{"compound": "hexagonal Hf2BiN", "space_group": "P6_3/mmc, #194", "method": "PET-OMat-S (machine-learned potential)", "remark": "doubtful: it relaxed to a cell whose proportions differ from the given one's by over 8%; without LO-TO splitting", "highest-frequency Γ mode without LO–TO splitting [cm-1]": 457}
{"compound": "tetragonal ordered GaP0.2As0.8", "space_group": "I-4m2, #119", "method": "PET-OMAD-S (machine-learned potential)", "remark": "without LO-TO splitting", "highest-frequency Γ mode without LO–TO splitting [cm-1]": 343}
{"compound": "ZrSiO4", "space_group": "P63mc", "measured": "ZrSiO4 (zircon, tetragonal, I41/amd): highest zone-centre phonon 1008 cm⁻¹ (Raman spectroscopy)", "method": "MACE-MPA-0 (machine-learned potential)", "remark": "without LO-TO splitting", "highest-frequency Γ mode without LO–TO splitting [cm-1]": 980}
{"compound": "Ga2CS", "space_group": "I-42d", "method": "DFT-PBEsol", "remark": "without LO-TO splitting", "highest-frequency Γ mode without LO–TO splitting [cm-1]": 695}
{"compound": "3R-MoS2", "system": "-2% uniaxial strain parallel to [1-100]", "measured": "unstrained MoS2 (P63/mmc): highest zone-centre phonon 470 cm⁻¹ (300 K, infrared reflectivity)", "method": "r2SCAN+D3(BJ)", "remark": "without LO-TO splitting", "highest-frequency Γ mode without LO–TO splitting [cm-1]": 475}
{"compound": "AgInSn", "space_group": "Ima2", "method": "PET-OMat-S (machine-learned potential)", "remark": "without LO-TO splitting", "highest-frequency Γ mode without LO–TO splitting [cm-1]": 148}
{"compound": "tetragonal CdCo2P2", "space_group": "I4/mmm, #139", "system": "biaxially strained by +1.5% in the (100) plane", "method": "DFT-PBEsol", "remark": "without LO-TO splitting", "highest-frequency Γ mode without LO–TO splitting [cm-1]": 457}
{"compound": "tetragonal V2Ir3", "space_group": "I4/mmm, #139", "method": "PET-OMat-S (machine-learned potential)", "remark": "without LO-TO splitting", "highest-frequency Γ mode without LO–TO splitting [cm-1]": 279}
{"compound": "tetragonal Mg2SiTe4", "space_group": "I-42m, #121", "method": "DFT-PBEsol", "remark": "without LO-TO splitting", "highest-frequency Γ mode without LO–TO splitting [cm-1]": 367}
{"compound": "trigonal CsKNaSb", "space_group": "P-3m1, #164", "method": "DFT (r2SCAN)", "remark": "without LO-TO splitting", "highest-frequency Γ mode without LO–TO splitting [cm-1]": 144}
{"compound": "trigonal TiPtS3Se", "space_group": "P3m1, #156", "system": "biaxially strained by -1.6% in the (0001) plane", "method": "rVV10", "remark": "without LO-TO splitting", "highest-frequency Γ mode without LO–TO splitting [cm-1]": 343}
{"compound": "rhombohedral ordered CdS0.25Se0.75", "space_group": "R3m, #160", "system": "biaxially strained by -2% in the (0001) plane", "method": "DFT (r2SCAN)", "remark": "without LO-TO splitting", "highest-frequency Γ mode without LO–TO splitting [cm-1]": 281}
{"compound": "monoclinic MoSSe", "space_group": "Cm, #8", "system": "biaxially strained by +1.5% in the (100) plane", "measured": "MoSSe (Janus 2H-type monolayer, P3m1): highest zone-centre phonon 444 cm⁻¹ (monolayer, 10 K, Raman)", "method": "r2SCAN+D3(BJ)", "remark": "without LO-TO splitting", "highest-frequency Γ mode without LO–TO splitting [cm-1]": 433}
{"compound": "tetragonal Hf2GeN4", "space_group": "I-42d, #122", "system": "uniaxially strained by +2.4% along [001], zero transverse strain", "method": "DFT-PBEsol", "remark": "without LO-TO splitting", "highest-frequency Γ mode without LO–TO splitting [cm-1]": 763}
{"compound": "hexagonal IrGe2", "space_group": "P6/mmm, #191", "method": "DFT-PBEsol", "remark": "without LO-TO splitting", "highest-frequency Γ mode without LO–TO splitting [cm-1]": 189}
{"compound": "Ga2Se2Te", "space_group": "I41md", "system": "+1% uniaxial strain along [001]", "method": "DFT-PBEsol", "remark": "without LO-TO splitting", "highest-frequency Γ mode without LO–TO splitting [cm-1]": 282}